Computed values

Formula; Space group; Case; Theory; Result; experiment
MnNaO₂; Cmmm, orthorhombic; -; DFT (r2SCAN); "largest altermagnetic splitting 0.12 eV; mean altermagnetic splitting 0.024 eV; lead of the best altermagnetic order over the best other 16.6 meV per magnetic atom"; -
MgHfS2; P63/mmc; -; hybrid DFT (HSE06); computed least direct gap 1.46 eV; -
WTiC₂; I4₁/amd, tetragonal; -; DFT (r2SCAN); magnetic moment 0.0 μB/atom; -
LiAgS; Cmme; -; DFT (r2SCAN); formation energy -0.8 eV/atom; -
LaSCl; P21/c; -; DFT (PBE); volume 29 Å³/atom; LaSCl (Pbcm): volume = 28.01 Å³/atom (diffraction)
Mn₂Y₂O₅; C2/m, monoclinic; -; r²SCAN+U; magnetic moment 0.0 μB/atom; -
Ca2GeSiN4; Cm; -; hybrid DFT (HSE06); "computed least direct gap 3.67 eV; density 3.93 g/cm³"; -
AgSbO₃; Fd3̄m, cubic; -; DFT (r2SCAN); "share of O p in the valence edge 47 %; share of Ag d in the valence edge 51 %"; -
Fe₂RuC₆N₆; P3̄1m, trigonal; -; DFT (r2SCAN); volume 14 Å³/atom; -
Mn2FeGe2; Pnma; -; DFT (r2SCAN); magnetic moment 1.8 μB/atom; -
Mg(ClO4)2·2H2O; C2/m; -; DD-r²SCANH; computed band gap 10.8 eV; -
RhTe₆Br₃; R3̄, rhombohedral; -; DFT (PBE); formation energy -0.3 eV/atom; -
BiHfTaO6; Pna21; -; DFT (PBEsol); computed least direct gap 3.62 eV; -
Gd₃NCl₆; P1̄, triclinic; -; r²SCAN+rVV10; "density 4.75 g/cm³; energy above competing phases 36 meV/atom; cohesive energy 5.09 eV/atom"; -
ZnCsP; P6₃/mmc, hexagonal; -; DFT (PBE); volume 29 Å³/atom; -
phase II PCl₅; -; -; r²SCAN+D4; "density 2.19 g/cm³; energy above competing phases 6 meV/atom"; density = 2.11 g/cm³ (tetragonal, X-ray density, X-ray diffraction)
ErPdSn; P-62m; -; DFT (PBE); volume 22 Å³/atom; -
RuNi₂Li₃O₆; C2, monoclinic; -; PBE0; formation energy -1.6 eV/atom; -
Co₄YB; P6/mmm, hexagonal; spin polarization neglected; DFT (r2SCAN); Young's modulus 209 GPa; -
AgTmTe₂; I4̄2d, tetragonal; -; r²SCAN+rVV10; volume 36 Å³/atom; -
Ra₂OI₂; Cm, monoclinic; -; r²SCAN+rVV10; magnetic moment 0.0 μB/atom; -
SnCdLu₂O₆; R3, rhombohedral; -; DFT (PBEsol); "mean linear thermal expansion at 300 K in the full quasi-harmonic approximation by PBEsol 6.3 10⁻⁶/K; share of the other modes' expansion at 300 K that stiffening modes cancel, by PBEsol 2 %"; -
antifluorite Na2S; Fm-3m; -; hybrid DFT (HSE06); computed least direct gap 3.53 eV; -
PdLuGe; Imm2, orthorhombic; -; DFT (r2SCAN); "density 10.60 g/cm³; energy above competing phases -51 meV/atom; cohesive energy 5.10 eV/atom; states at Fermi level 0.33 per eV per atom"; -
InAgEu; Imm2, orthorhombic; -; DFT (r2SCAN); magnetic moment 0.0 μB/atom; -
Ga₅Dy₇Ba₁₈O₃₆; Amm2, orthorhombic; -; hybrid DFT (HSE06); volume 17 Å³/atom; -
Ag₃SrRa₂Sb₃; P6₃22, hexagonal; -; r²SCAN+rVV10; formation energy -0.8 eV/atom; -
CoMnLiGe; F4̄3m, cubic; -; DFT (r2SCAN); "largest atomic moment 3.48 μB; magnetisation 0.74 T; size of the spin polarisation at Fermi level 89 %; lead of parallel spins over the best other order 44 meV per magnetic atom"; -
Na2AgMnCl6; P21/c; -; r²SCAN+U; computed band gap 0.0 eV; -
OsFeO₄; I4₁md, tetragonal; -; r²SCAN+U; "largest atomic moment 3.90 μB; magnetisation 0.00 T; lead of parallel spins over the best other order -109.9 meV per magnetic atom"; -
BiNaO₂; Ibam, orthorhombic; -; DFT (r2SCAN); formation energy -1.4 eV/atom; -
W₂VNaO₈; P2, monoclinic; pH: 7; a Pourbaix diagram (r²SCAN+U, with tabulated energies of ions and oxides); "driving force to decompose in water at pH 7 and 1.23 V 0.22 eV per atom; share of its atoms other than O and H that dissolve or leave as gas at pH 7 and 1.23 V 100 %; volume of the solids with oxygen that it turns into at pH 7 and 1.23 V, over its own 0.0"; -